Simulation summary

Crystal	Space group	System	Method	Remark	Result	experiment
orthorhombic GeRu	#62	-	PBEsol	-	volume per atom 14 A^3/atom	-
orthorhombic carbon dioxide (CO2)	#60	P = 1.5 GPa	rVV10	without LO-TO splitting	ω_max(Γ) 2314 cm-1	CO2 (alpha-CO2 (cubic), Pa-3): highest zone-centre phonon 2344 cm⁻¹ (film, 65 K, infrared transmission spectroscopy)
Mg2PtAl	P63/mmc	-	PET-OMat-S (machine-learned potential)	-	elastic constant C44 49.34 GPa; Voigt-Reuss-Hill Poisson ratio ν_VRH 0.261; aggregate compressional wave velocity VP 5.028 km s⁻¹; aggregate shear-wave velocity VS 2.858 km s⁻¹; Debye temperature ΘD from the average sound velocity 361.2 K	-
Ta2InSe2S2	Imm2	-	LDA	-	N(E) within ~0.4 eV of EF 0.437 states/eV per atom	-
tetragonal GaNi3	#139	+1.5% uniaxial strain parallel to [110]	PBEsol	doubtful: the average over energy may be far from the value at the Fermi level itself, and can even change the other way	N(E) within ~0.2 eV of EF 1.268 states/eV per atom	-
rhombohedral C6Cu3LiNa2	#155	-	PET-OMat-S+D3(BJ) (machine-learned potential)	-	lowest zone-center optical phonon frequency (negative if imaginary) 54.43 cm-1	-
cubic PbPtSr	#198	-	PBEsol	-	volume per atom 29 A^3/atom	-
CsPdC2N2Br	I4/mmm	at 4 GPa	HSE06	-	volume per atom 22 A^3/atom	-